First-principles data

Compound, Symmetry, Case, Method, Remark, Result, expt.
Fe1 Si2 Ti2, C2/m, ε_biax = -3% in the (001) plane, r2SCAN, -, a 9.043 Å; unit cell dimension b 3.657 Å; lattice parameter c 8.982 Å; D_calc 5.204 g/cm^3; mean nearest-neighbor separation 2.343 Å; shortest Fe–neighbor distance in the first coordination shell 2.152 Å, -
Ge1 Sc4 Sn3, Pmm2, -, r2SCAN, -, a 4.050 Å; unit cell dimension b 4.195 Å; lattice parameter c 10.67 Å; D_calc 5.576 g/cm^3; mean nearest-neighbor separation 2.874 Å; shortest Sn–neighbor distance in the first coordination shell 2.854 Å, -
Co1 Fe1 Ni6, Cmcm, ε_biax = +0.5% in the (010) plane, PBEsol, -, a 4.943 Å; unit cell dimension b 13.83 Å; lattice parameter c 4.940 Å; D_calc 9.186 g/cm^3; mean nearest-neighbor separation 2.442 Å; shortest Ni–neighbor distance in the first coordination shell 2.437 Å, -
Ba4TeSI2, P2/m, -, r2SCAN, -, a 8.358 Å; unit cell dimension b 4.788 Å; lattice parameter c 8.554 Å; D_calc 4.931 g/cm^3; mean nearest-neighbor separation 3.314 Å, -
CsKI2O6, Pm, +0.75% biaxial strain in the (001) plane, HSE06, -, a 4.614 Å; unit cell dimension b 6.537 Å; lattice parameter c 6.555 Å; D_calc 4.385 g/cm^3; mean nearest-neighbor separation 2.051 Å; shortest K–neighbor distance in the first coordination shell 2.920 Å, -
Br2 I4 Nb1 Rb2, C2/m, -, r2SCAN, -, "a 10.42 Å; unit cell dimension b 11.77 Å; lattice parameter c 7.767 Å; D_calc 4.373 g/cm^3; mean nearest-neighbor separation 2.917 Å; ∠(a, c) of the conventional cell 132.1 deg", -
Co1 Ni5 Pd3 Pt1, Pm, ε_biax = +3% in the (001) plane, PBEsol, -, a 6.531 Å; unit cell dimension b 2.708 Å; lattice parameter c 7.307 Å; D_calc 11.40 g/cm^3; mean nearest-neighbor separation 2.510 Å; shortest Ni–neighbor distance in the first coordination shell 2.440 Å, -
β-HgS, F-43m, -1.2% uniaxial strain along [111], r2SCAN, -, a 5.930 Å; D_calc 7.412 g/cm^3; mean nearest-neighbor separation 2.567 Å; shortest S–neighbor distance in the first coordination shell 2.567 Å; longest center-to-vertex distance in the S coordination polyhedron 2.571 Å; average lateral strain 0.389 %, "unstrained HgS (black, cubic, F-43m): density 7.7 g/cm³ (298 K); unstrained HgS (β, F-43m): a = 5.852 Å"
Al1 Mn1, P4/mmm, ε_biax = +1.2% in the (001) plane, PBEsol, not the ground state, a 2.824 Å; lattice parameter c 3.145 Å; D_calc 5.426 g/cm^3; mean nearest-neighbor separation 2.541 Å; shortest Al–neighbor distance in the first coordination shell 2.541 Å; longest center-to-vertex distance in the Al coordination polyhedron 2.824 Å, "unstrained Al1 Mn1 (τ (L1_0), P4/mmm): density 5.2 g/cm³; unstrained Al1 Mn1 (τ, tetragonally distorted CsCl type, P4/mmm): a = 2.77, c = 3.54 Å"
ZrSnSi2O8, I-4, -, r2SCAN, -, a 4.705 Å; lattice parameter c 10.65 Å; D_calc 5.553 g/cm^3; mean nearest-neighbor separation 1.730 Å; shortest Si–neighbor distance in the first coordination shell 1.649 Å; longest center-to-vertex distance in the Si coordination polyhedron 1.657 Å, -
As2 Ni8 P1, C2/m, -, r2SCAN, -, "a 12.77 Å; unit cell dimension b 3.754 Å; lattice parameter c 5.718 Å; D_calc 8.638 g/cm^3; mean nearest-neighbor separation 2.278 Å; ∠(a, c) of the conventional cell 114.2 deg", -
FeGaO4, I41md, +0.8% biaxial strain in the (001) plane, r2SCAN, -, a 6.316 Å; lattice parameter c 5.762 Å; D_calc 5.478 g/cm^3; mean nearest-neighbor separation 1.833 Å; shortest Ga–neighbor distance in the first coordination shell 1.939 Å; longest center-to-vertex distance in the Ga coordination polyhedron 1.956 Å, -
SnTe, Pnma, -, r2SCAN+rVV10, -, a 12.26 Å; unit cell dimension b 4.426 Å; lattice parameter c 4.777 Å; D_calc 6.315 g/cm^3; mean nearest-neighbor separation 2.952 Å; shortest Te–neighbor distance in the first coordination shell 2.952 Å, SnTe (Fm-3m): density 6.45 g/cm³ (298 K)
Ge1 Se1 Te1, P1, -, r2SCAN+D3(BJ), -, a 3.858 Å; unit cell dimension b 6.472 Å; lattice parameter c 7.583 Å; D_calc 5.130 g/cm^3; mean nearest-neighbor separation 2.451 Å, Ge1 Se1 Te1 (α): density 5.6 g/cm³
KNbS3, Amm2, -1.2% uniaxial strain along [001], PBEsol, -, a 4.656 Å; unit cell dimension b 6.909 Å; lattice parameter c 7.088 Å; D_calc 3.324 g/cm^3; mean nearest-neighbor separation 2.474 Å; longest center-to-vertex distance in the Nb coordination polyhedron 2.428 Å, -
Mg1 Sn4 Te5, I4/m, -, r2SCAN, -, a 9.936 Å; lattice parameter c 6.343 Å; D_calc 6.031 g/cm^3; mean nearest-neighbor separation 3.066 Å, -
CaV2O6, C2/m, -2.4% biaxial strain in the (001) plane, r2SCAN, -, a 9.872 Å; unit cell dimension b 3.555 Å; lattice parameter c 7.279 Å; D_calc 3.174 g/cm^3; mean nearest-neighbor separation 1.775 Å; shortest V–neighbor distance in the first coordination shell 1.631 Å, "CaV2O6 (C2/m): a = 10.063, b = 3.674, c = 7.04 Å (powder, synchrotron X-ray diffraction, on the paper's own axes)"
Al6 As7 B1, R3m, ε_biax = +0.75% in the (0001) plane, HSE06, -, a 3.959 Å; lattice parameter c 67.55 Å; D_calc 3.787 g/cm^3; mean nearest-neighbor separation 2.381 Å; shortest Al–neighbor distance in the first coordination shell 2.436 Å; longest center-to-vertex distance in the Al coordination polyhedron 2.464 Å, -
Sc5Sb4S, Immm, -2.4% uniaxial strain along [010], r2SCAN, -, a 4.061 Å; unit cell dimension b 5.659 Å; lattice parameter c 20.52 Å; D_calc 5.240 g/cm^3; mean nearest-neighbor separation 2.807 Å; shortest Sb–neighbor distance in the first coordination shell 2.833 Å, -
C6H2I2N2O, P212121, -, r2SCAN+D3(BJ), doubtful, a 4.400 Å; unit cell dimension b 6.960 Å; lattice parameter c 27.31 Å, -
Pb4 Se1 Sn4 Te7, R3m, 3 GPa, r2SCAN, -, a 4.444 Å; lattice parameter c 87.07 Å; D_calc 7.614 g/cm^3; mean nearest-neighbor separation 3.118 Å; shortest Sn–neighbor distance in the first coordination shell 3.118 Å; longest center-to-vertex distance in the Sn coordination polyhedron 3.135 Å, -
C10H14O4Pt, P-1, ε_biax = +1% in the (001) plane, r2SCAN+rVV10, -, a 5.758 Å; unit cell dimension b 6.848 Å; lattice parameter c 7.874 Å; D_calc 2.469 g/cm^3; mean nearest-neighbor separation 1.174 Å; shortest Pt–neighbor distance in the first coordination shell 1.985 Å, "C10H14O4Pt (P-1): a = 5.724, b = 7.075, c = 7.942 Å (single crystal, 200 K, single-crystal X-ray diffraction, on the paper's own axes)"
C1 Si4 Sn1, Imm2, -, r2SCAN, -, a 3.667 Å; unit cell dimension b 3.778 Å; lattice parameter c 16.04 Å; D_calc 3.633 g/cm^3; mean nearest-neighbor separation 2.220 Å; shortest Si–neighbor distance in the first coordination shell 2.060 Å, -
Zr2TaNbGe2, Immm, -2.4% biaxial strain in the (001) plane, r2SCAN, -, a 3.754 Å; unit cell dimension b 3.799 Å; lattice parameter c 15.12 Å; D_calc 9.264 g/cm^3; mean nearest-neighbor separation 2.727 Å; shortest Zr–neighbor distance in the first coordination shell 2.756 Å, -
Re2 S5 Te3 W2, P3m1, ε_biax = -2% in the (0001) plane, r2SCAN+D3(BJ), -, a 3.170 Å; lattice parameter c 26.73 Å; D_calc 9.159 g/cm^3; mean nearest-neighbor separation 2.500 Å; shortest Te–neighbor distance in the first coordination shell 2.695 Å; longest center-to-vertex distance in the Te coordination polyhedron 2.793 Å, -
Al3 As2 In4 P5, R3m, 4 GPa, HSE06, -, a 4.012 Å; lattice parameter c 68.98 Å; D_calc 4.377 g/cm^3; mean nearest-neighbor separation 2.415 Å; shortest P–neighbor distance in the first coordination shell 2.324 Å; longest center-to-vertex distance in the P coordination polyhedron 2.521 Å, -
L12 Fe3Pt, Pm-3m, ε_biax = -0.5% in the (111) plane, r2SCAN, -, a 3.745 Å; D_calc 11.46 g/cm^3; mean nearest-neighbor separation 2.633 Å; shortest Fe–neighbor distance in the first coordination shell 2.633 Å; longest center-to-vertex distance in the Fe coordination polyhedron 2.663 Å; lattice strain Δd/d0 of the (111) planes 1.204 %, "unstrained Fe3Pt (Cu3Au type (L1_2), Pm-3m): a = 3.727 Å"
La2 Ni1 O4, I4/mmm, -, HSE06, -, a 5.482 Å; unit cell dimension b 5.483 Å; lattice parameter c 12.46 Å; D_calc 7.103 g/cm^3; mean nearest-neighbor separation 2.126 Å, "a = 3.855, c = 12.652 Å (K2MgF4 type); La2 Ni1 O4 (Fmmm): density 7.02 g/cm³ (powder, 298 K, from literature cell parameters, X-ray density)"
Hf3 Se3 Sn1 Te5, P3m1, 3 GPa, r2SCAN+D3(BJ), -, a 3.843 Å; lattice parameter c 25.07 Å; D_calc 7.918 g/cm^3; mean nearest-neighbor separation 2.763 Å; avg. NN distance at the Sn site (6 neighbors) 2.789 Å, -
C28H15N5, P-1, 1 GPa, rVV10, -, a 6.497 Å; unit cell dimension b 8.098 Å; lattice parameter c 17.87 Å; D_calc 1.522 g/cm^3; mean nearest-neighbor separation 1.171 Å; shortest N–neighbor distance in the first coordination shell 1.019 Å, -
Ir3 Mn2 Zn1, P4/mmm, -, PBEsol, not the ground state, a 2.664 Å; lattice parameter c 10.84 Å; D_calc 16.24 g/cm^3; mean nearest-neighbor separation 2.555 Å, -
C13H6F3I2N, P212121, -, HSE06+D3, -, a 4.418 Å; unit cell dimension b 13.87 Å; lattice parameter c 23.10 Å; D_calc 2.285 g/cm^3; mean nearest-neighbor separation 1.284 Å; shortest I–neighbor distance in the first coordination shell 2.069 Å, "a = 4.229, b = 14.112, c = 23.312 Å (120 K, diffraction, on the paper's own axes)"